{"compound": "CaZn4Se4Te", "space_group": "Imm2", "method": "WC", "volume per atom [Å^3/atom]": 26.2}
{"compound": "MgCd7SSe7", "space_group": "P3m1", "system": "biaxially strained by -1% in the (0001) plane", "method": "GGA-PBEsol", "volume per atom [Å^3/atom]": 27.1}
{"compound": "YMoSi", "space_group": "P4/nmm", "method": "r2SCAN+rVV10", "volume per atom [Å^3/atom]": 19.3}
{"compound": "h-boron nitride", "space_group": "P6_3/mmc", "method": "r2SCAN+rVV10", "volume per atom [Å^3/atom]": 8.8, "expt.": "volume 9.04 Å³/atom (diffraction)"}
{"compound": "sodium strontium indium fluoride NaSrInF6", "space_group": "P312", "system": "under 5 GPa pressure", "method": "r2SCAN meta-GGA", "volume per atom [Å^3/atom]": 14.6}
{"compound": "cobalt iridium germanide CoIrGe2", "space_group": "Pmn2_1", "system": "[010] axis strained uniaxially by -1%", "method": "HSE06 hybrid DFT", "remark": "doubtful: it relaxed to a cell whose proportions differ from the given one's by over 8%", "volume per atom [Å^3/atom]": 13.9}
{"compound": "SrCaAuSb", "space_group": "F-43m", "system": "+0.75% uniaxial strain along [100]", "method": "GGA-PBEsol", "volume per atom [Å^3/atom]": 27.3}
{"compound": "SiSSe", "space_group": "Ima2", "system": "biaxially strained by +1% in the (010) plane", "method": "rVV10", "remark": "doubtful: it relaxed to a cell whose proportions differ from the given one's by over 8%", "volume per atom [Å^3/atom]": 26.7}
{"compound": "aluminum indium gallium arsenide Al2InGa2As5", "space_group": "Cm", "system": "biaxially strained by -1.2% in the (010) plane", "method": "PET-OMAD-S+D3(BJ) (machine-learned potential)", "volume per atom [Å^3/atom]": 22.7}
{"compound": "yttrium osmium phosphide YOs2P2", "space_group": "I4/mmm", "method": "GGA-PBEsol", "volume per atom [Å^3/atom]": 15.5}
{"compound": "Ti4SnPN2", "space_group": "P-6m2", "method": "HISS", "volume per atom [Å^3/atom]": 12.9}
{"compound": "In4GaP4As", "space_group": "I-4m2", "system": "under 1 GPa pressure", "method": "PET-OMat-S (machine-learned potential)", "volume per atom [Å^3/atom]": 25.4}